First-principles data

PBE0@PBE predicts that Mo₂SeTe₃ (space group P6̄m2, hexagonal) has a calculated lowest direct bandgap of 1.653 eV.
HSE06@PBE gives wurtzite CdS (biaxial ε∥ = -2.4%, (0001) plane) a calculated lowest direct bandgap of 1.949 eV. Measurements on unstrained CdS (P63mc) find a band gap of 2.42 eV.
PBE0@PBE predicts that InAlPAs (space group R3m, rhombohedral) (biaxial ε∥ = -1%, (0001) plane) has a calculated lowest direct bandgap of 2.154 eV.
PBEsol gives a sheet of In₂ClBr a calculated lowest direct bandgap of 2.212 eV.
LDA gives GaN (biaxial ε∥ = +3.6%, (0001) plane) a calculated lowest direct bandgap of 1.251 eV. When unstrained GaN (P63mc) is measured, the band gap is 3.34 eV.
mBJ gives H2CdGeO4 (space group Pm) (+1% biaxial strain in the (001) plane) a calculated lowest direct bandgap of 3.383 eV.
revPBE predicts that AlGaV₂Se₈ (space group C2, monoclinic) (biaxial ε∥ = +1.5%, (001) plane) has a calculated lowest direct bandgap of 0.195 eV.
HSE06 predicts that CsCuCl₃ (space group C222₁, orthorhombic) (biaxial ε∥ = +1%, (001) plane) has a calculated lowest direct bandgap of 0.827 eV. In the lab, CsCuCl3 (hexagonal, P6122) shows an optical gap of 2.2 eV (film, 298 K, direct, UV-Vis Tauc plot).
HSE03 predicts that ilmenite-type ZnSiO3 (space group R-3) has a calculated lowest direct bandgap of 5.810 eV.
AM05 gives Ga₅AlP₆ (space group P3m1, trigonal) (biaxial ε∥ = +1%, (0001) plane) a calculated lowest direct bandgap of 1.130 eV.
PBE0@PBE gives Cs2FI (space group R-3m) (at 4.5 GPa) a calculated lowest direct bandgap of 5.508 eV.
PBE0@PBE gives a sheet of Hf₃ZrSe₈ a calculated lowest direct bandgap of 2.073 eV.
HSE06 gives SnSi₄Ge₅ (space group I4̄m2, tetragonal) a calculated lowest direct bandgap of 0.844 eV.
PBE0@PBE gives cubic BaF2 (space group Fm-3m) a calculated lowest direct bandgap of 9.759 eV. In experiments on BaF2 (Fm-3m), the smallest direct gap is 11.0 eV (fluorite, single crystal, Γ15-Γ1 interband transition, above exciton peak, reflection spectra).
HSE06 gives Hf₂ZrTiS₈ (space group P2/m, monoclinic) (+1.5% [010] uniaxial strain) a calculated lowest direct bandgap of 1.276 eV.
PBEsol predicts that WMoO6 (space group Imma) (+1% biaxial strain in the (100) plane, other dimensions held) has a calculated lowest direct bandgap of 0.178 eV.
PBE predicts that SrCaHf₂O₆ (space group P4/mmm, tetragonal) has a calculated lowest direct bandgap of 4.142 eV.
WC gives NaYAsBr (space group R3m, rhombohedral) (biaxially strained by +2% in the (0001) plane, cell otherwise fixed) a calculated lowest direct bandgap of 2.187 eV.
PBEsol gives cubic AlP a calculated lowest direct bandgap of 2.960 eV. In the lab, it shows a smallest direct gap of 3.62 eV.
HSEsol gives a sheet of WS₂ a calculated lowest direct bandgap of 2.279 eV.
HSE06@PBE gives Cd₂InGaO₅ (space group P6₃/mmc, hexagonal) a calculated lowest direct bandgap of 1.636 eV.
PBEsol gives β-Cu2HgI4 (space group I-42m) a calculated lowest direct bandgap of 0.558 eV. As measured, Cu2HgI4 (I-42m) has a band gap of 1.96 eV (film, optical measurement).
LDA gives BaGa₂O₄ (space group Cc, monoclinic) a calculated lowest direct bandgap of 2.956 eV.
PBE gives ScZnAlO4 (space group R3m) (+2% biaxial strain in the (0001) plane) a calculated lowest direct bandgap of 3.428 eV.